Calculated properties

Task: estimate the LDA result for SiGe [P63mc] (remark: without LO-TO splitting).
Answer: highest-frequency Γ mode without LO–TO splitting 418 cm-1
Experiment gives Si0.5Ge0.5 (diamond-type random alloy, Fd-3m) a highest zone-centre phonon of 490 cm⁻¹ (film, 300 K, Raman scattering).

Task: estimate the PBEsol result for Ga2Cd2O5 [R3m] (cell parameters taken from Cd2In2O5) (remark: without LO-TO splitting).
Answer: highest-frequency Γ mode without LO–TO splitting 488 cm-1

Q: What does GFN1-xTB (tight binding) give for HfTi3C2N2 [Cmmm] (remark: without LO-TO splitting)?
A: The highest-frequency Γ mode without LO–TO splitting is 622 cm-1.

Task: estimate the HSE06 result for Ag5La [P6/mmm] (remark: without LO-TO splitting).
Answer: highest-frequency Γ mode without LO–TO splitting 192 cm-1